Within DFT-r2SCAN, Rb₂NaCoC₆N₆ [P2₁/c, monoclinic] is found to have a conduction-band density-of-states effective mass of 19 m_0, an effective conduction band density of states (300 K) of 2e+21 per cm³, an energy separation between the two lowest conduction bands of 0.00 eV, a hole effective mass of 15 m_0, a hole DOS effective mass of 15 m_0 and an effective valence band density of states (300 K) of 1.5e+21 per cm³.
HfMgO₃ [R3c, rhombohedral] was studied in GW (G0W0 from r²SCAN), where its theoretical minimum vertical gap between the valence and conduction bands equals 7.69 eV, its Z_VBM equals 0.79, its QP weight at the CBM equals 0.84, its theoretical Eg (with SOC) equals 7.65 eV and its theoretical lowest direct bandgap including spin-orbit interaction equals 7.65 eV.
Within DFT-r2SCAN, ScPd2ZnGa2 [P-3m1] is found to have an average QTAIM atomic volume of Sc of 11.2 Å^3, an average QTAIM atomic volume of Pd of 20.1 Å^3, an average QTAIM atomic volume of Zn of 13.3 Å^3 and an average QTAIM atomic volume of Ga of 15.7 Å^3.
Within DFT-r2SCAN, CuPt2Se4 [Fd-3m] is found to have a density of states at the Fermi energy of 0.58 per eV per atom.
Within DFT-r2SCAN, WCuBa₂O₆ [C2/m, monoclinic] is found to have a ΔE_hull of 37 meV atom⁻¹, an atomisation energy per atom of 5.78 eV per atom, a mass per unit volume of 7.38 g/cm³ and a DFT+SOC formation energy of -2.472 eV per atom.
NaAgMoBr6 [P-31c] was studied in r²SCAN+U+rVV10, where its Vzz at the Na nucleus equals 0.154 ×10²¹ V/m², its ηQ(Na) equals 0.00, its Na quadrupolar coupling magnitude equals 0.386 MHz, its maximum sodium nuclear quadrupole resonance (NQR) frequency equals 0.193 MHz, its Vzz at the Ag nucleus equals -0.53 ×10²¹ V/m² and its ηQ(Ag) equals 0.00.
Na₂RbAsS₄ [I4̄2m, tetragonal] was studied in r²SCAN+rVV10, where its shortest As–S bond length equals 2.17 Å, its shortest Na–S bond length equals 2.75 Å and its shortest Rb–S bond length equals 3.45 Å.
Within DFT-HSE06, BeK₃Cl₅ [I4/mcm, tetragonal] is found to have a theoretical band gap Eg of 6.68 eV.
Bi₂HoO₄Br [P4/mmm, tetragonal] was studied in DFT-r2SCAN, where its ab-plane hole mass equals 1.1 m_0 and its c-axis hole effective mass equals 0.87 m_0.
OsHBrCl₆ [P1, triclinic] was studied in r²SCAN+rVV10, where its atomic volume equals 25.7 Å3/atom.
Within DFT-r2SCAN, Zn₆Au₂Ag [C2/m, monoclinic] is found to have a ΔHf of -0.11 eV per atom.
CuSeO₃ [C2/m, monoclinic] was studied in r²SCAN+U+rVV10, where its Néel temperature TN equals 16 K, its magnetic transition temperature (MFA) equals 42 K, its Curie–Weiss θ equals -39 K, its bandwidth of the spin-wave dispersion equals 22 meV, its maximum magnon velocity v_max equals 9.2 km s⁻¹ and its magnon velocity (minimum) equals 2.6 km s⁻¹. Experiment gives CuSeO3 (P21/c) a Néel temperature of 8 K (by magnetic susceptibility, on a single crystal).
Within DFT-r2SCAN, InPd₂La₂ [Cmmm, orthorhombic] is found to have a ΔHf of -0.87 eV per atom.
Within DFT-r2SCAN, RuNiCr₂ [P4/mmm, tetragonal] is found to have a highest spin moment in any atom-centred sphere of 2.42 μ_B, a mean spin splitting ⟨ΔEs⟩ of the filled bands (topmost 1 eV) of 0.215 eV, an avg. spin splitting (CBM to CBM + 1 eV) of 0.20 eV, a maximum current spin polarization of 22 % and an energy difference E_non-AM − EAM between the most stable non-altermagnetic and altermagnetic orders of 80 meV per magnetic atom.
Sn₂Au [I4/mcm, tetragonal] was studied in DFT-r2SCAN, where its Au-5d N(EF) per eV per Au atom equals 0.081, its Sn-5s N(EF) per eV per Sn atom equals 0.076 and its Sn-5p N(EF) per eV per Sn atom equals 0.34.
Within DFT-r2SCAN, the 119Sn Mössbauer effect in SnRhY [Pnma, orthorhombic] is found to have a δIS (Sn, rel. to CaSnO₃ or SnO₂) of 1.64 mm/s, a ΔEQ(Sn) of -0.66 mm/s, a Vzz at the Sn nucleus of 7.82 ×10²¹ V/m² and a ηQ(Sn) of 0.27.
Within DFT-r2SCAN, PtPd₂Mg₄ [R3̄m, rhombohedral] is found to have a volume-normalized absorption cross section of a small nanosphere in water (400–700 nm) of 26 μm²/μm³ and a volume-normalized absorption cross section of a small nanosphere in water (700–1350 nm) of 3.6 μm²/μm³.
GaPt₂Ti₂Sb [I4̄2d, tetragonal] was studied in DFT-r2SCAN, where its average QTAIM atomic volume of Ti equals 10.8 Å^3, its average QTAIM atomic volume of Pt equals 25.9 Å^3, its average QTAIM atomic volume of Ga equals 16.0 Å^3 and its average QTAIM atomic volume of Sb equals 23.2 Å^3.
VZnKCl₆ [C2/c, monoclinic] was studied in r²SCAN+U+rVV10, where its n(K 3p) per atom summed over filled states equals 6.0, its occupied K 3p band center relative to the valence band maximum equals -11.94 eV, its n(Zn 3d) per atom summed over filled states equals 10, its occupied Zn 3d band center relative to the valence band maximum equals -5.51 eV, its n(V 3d) per atom summed over filled states equals 3.4 and its occupied V 3d band center relative to the valence band maximum equals -1.76 eV.
Within DFT-r2SCAN, Pd₄Ba₃Ge₂ [C2/m, monoclinic] is found to have a density of states at the Fermi energy of 0.61 per eV per atom.
Within DFT-r2SCAN, GaAu₆Ag [Amm2, orthorhombic] is found to have an Ag-4d N(EF) per eV per Ag atom of 0.053, an Au-5d N(EF) per eV per Au atom of 0.084, a Ga-4s N(EF) per eV per Ga atom of 0.15 and a Ga-4p N(EF) per eV per Ga atom of 0.40.
Within DFT-r2SCAN, AuNi₆Fe₂ [C2/m, monoclinic] is found to have an average QTAIM atomic volume of Fe of 10.3 Å^3, an average QTAIM atomic volume of Ni of 11.1 Å^3 and an average QTAIM atomic volume of Au of 17.3 Å^3.
Within DFT-r2SCAN, IrMg₆ [Cmcm, orthorhombic] is found to have a modulus of rigidity (G) of 29.0 GPa, a Young modulus of 74.4 GPa, a negative ratio of transverse to axial strain of 0.28, a mass per unit volume of 3.97 g/cm³, an inverse volume compressibility of 57.0 GPa and an AU of 0.18.
Within r²SCAN+rVV10, Sr₆As₂PSe [P2₁/c, monoclinic] is found to have a density of states at the Fermi energy of 0.21 per eV per atom.
AgRh₅La₈ [I4̄, tetragonal] was studied in DFT-r2SCAN (remark: metallic, and in good metals electrons carry most of the heat), where its bulk/shear modulus ratio equals 3.72, its longitudinal acoustic velocity equals 3.17 km s⁻¹, its transverse speed of sound equals 1.41 km s⁻¹, its mean acoustic wave velocity equals 1.59 km s⁻¹, its θD equals 158 K and its minimal lattice thermal conductivity (k_min) equals 0.37 W/mK.
SrLaO₄ [Cm, monoclinic] was studied in DFT-r2SCAN, where its bulk/shear modulus ratio equals 2.51, its longitudinal acoustic velocity equals 4.61 km s⁻¹, its transverse speed of sound equals 2.35 km s⁻¹, its mean acoustic wave velocity equals 2.64 km s⁻¹, its θD equals 308 K and its minimal lattice thermal conductivity (k_min) equals 0.80 W/mK.
Sn₄ZnAg₃Ba₂ [P4̄m2, tetragonal] was studied in DFT-r2SCAN, where its imaginary part of the interband dielectric function at 3 eV equals 11 and its imaginary part of the interband dielectric function at 5 eV equals 5.4.
Within r²SCAN+rVV10, Sn₂In₃AgSe₈ [R3m, rhombohedral] is found to have a N(EF) with SOC of 0.18 per eV per atom.
Within r²SCAN shifted to the HSE06 gap, RuLi₄H₆ [R3̄c, rhombohedral] is found to have a refractive index at 589 nm (E ⊥ c) of 2.05 and a nc(589 nm) of 2.08.
Within r²SCAN+U, Mo₂CrLiO₈ [P1̄, triclinic] is found to have a Vzz at the Li nucleus of -0.083 ×10²¹ V/m², a ηQ(Li) of 0.59, a Li quadrupolar coupling magnitude of 0.080 MHz, a maximum lithium nuclear quadrupole resonance (NQR) frequency of 0.043 MHz, a Vzz at the Cr nucleus of 0.73 ×10²¹ V/m² and a ηQ(Cr) of 0.73.
Within DFT-r2SCAN, Al₄CeC₄ [I4/m, tetragonal] is found to have a theoretical minimum vertical gap between the valence and conduction bands of 0.73 eV.
Within DFT-r2SCAN, RuCr₄W [F4̄3m, cubic] is found to have a reflectance at 450 nm of 58 %, a reflectance at 550 nm of 67 %, a reflectance at 633 nm of 70 % and a reflectance at 650 nm of 70 %.